Computed values

| Formula | Space group | System | experiment | Functional | Remark | Result |
|---|---|---|---|---|---|---|
| VMn3O8 | R-3m | - | - | PBE+D3(BJ) | - | volume 11 Å³ per atom |
| (101)-oriented CaCo2Ge2 surface | I4/mmm | 3.7 Å thick layer | - | PBE | - | work function 4.7 eV |
| Ga2TeSe | R3m | - | GaTe0.5Se0.5 (alloy, monoclinic, C2/m): band gap 1.8 eV (nanostructure, photoluminescence) | r2SCAN+rVV10 | - | calculated smallest direct gap 0.662 eV |
| RbAuS | Cmcm | - | - | r2SCAN | - | calculated smallest direct gap 2.517 eV |
| HfZrSe2Te2 | P-3m1 | In_Hf, substituted fraction x = 1/4 | - | r2SCAN+D3(BJ) | - | lattice constant a 3.880 Å; lattice constant c 13.06 Å; mean distance from the doped site to its 6 nearest neighbours 2.941 Å; change in volume per atom 1.613 % |
| delta-gallium(II) selenide | - | two-dimensional structure, 1 ML | - | r2SCAN+D3(BJ)-ATM | - | hole mass (harmonic mean over directions) 2.518 m_e |
| SnGeSi2O8 | P1 | - | - | MACE-MPA-0+D3(BJ) (machine-learned potential) | - | shear modulus (Hill average) 22.51 GPa; Young's modulus (Hill average) 45.57 GPa; highest zone-centre vibration of the computed cell 1105 cm⁻¹; Poisson's ratio (Hill average) 0.012; longitudinal speed of sound in a polycrystal 3.662 km/s; transverse speed of sound in a polycrystal 2.573 km/s |
| Ag3Cd | P6_3/mmc | V_Ag[0], 24-atom simulation cell, Ag-rich chemical potentials | - | PBEsol | - | formation energy 0.7 eV |
| (010)-oriented TiTaW2 surface | Cmm2 | 9.0 Å thick layer | - | r2SCAN | - | work function 4.8 eV |
| Mg4AsBr3Cl2 | P31m | Se_Br, substituted fraction x = 1/9 | - | HSE06@PBE | doubtful | calculated widest gap near the Fermi level 1.464 eV |
| NbNO | I4_1md | - | - | PBE | doubtful: it includes the strain energy of another functional's geometry | formation energy -1.7 eV per atom |
| TiTaSi4 | F222 | (110) surface, 6.2 Å film | - | LDA | - | surface energy 2.8 J/m² |